Simulation summary

Crystal & Symmetry & Functional & Magnetization M [μB/atom] & expt. \\
\hline
Ti$_{3}$Ge & Cmcm & DFT-r2SCAN & 0.00 & - \\
SrGdCoO$_{4}$ & I4mm & r²SCAN+U & 0.00 & - \\
Ti$_{2}$NbCo$_{9}$ & R$\bar{3}$m & DFT-r2SCAN & 0.92 & - \\
CoFeLa2Ge2C & #8 & DFT-r2SCAN & 0.00 & - \\
HfZr$_{5}$Co$_{6}$ & Immm & DFT-r2SCAN & 0.49 & - \\
La$_{3}$CrIn$_{3}$Ge$_{2}$ & P$\bar{6}$2m & DFT-r2SCAN & 0.00 & - \\
ordered V$_{2}$Sn$_{0.5}$Ge$_{0.5}$N & P$\bar{6}$m2 & DFT-r2SCAN & 0.06 & - \\
L10 FeNi & P4/mmm & DFT-r2SCAN & 1.76 & Fe0.5Ni0.5 (alloy, Fm-3m): saturation moment per atom = 1.65 μB (magnetisation) \\
MnCu$_{5}$ & Cmmm & DFT-r2SCAN & 0.69 & - \\
La$_{5}$Al$_{3}$ & I4/mcm & DFT-r2SCAN & 0.04 & - \\
MgCr$_{2}$O$_{2}$(PO$_{4}$)$_{2}$ & Fddd & r²SCAN+U & 0.27 & - \\
NaFe(SeO$_{3}$)$_{2}$ & Pnma & r²SCAN+U & 0.00 & - \\